According to r2SCAN meta-GGA, SrO₂ (Cmcm, no. 63) (under uniaxial strain of +1.5% in the [001] direction) has a V/N of 17.5 A^3/atom. In experiments on unstrained SrO2 (I4/mmm), the volume is 13.76 Å³/atom (diffraction).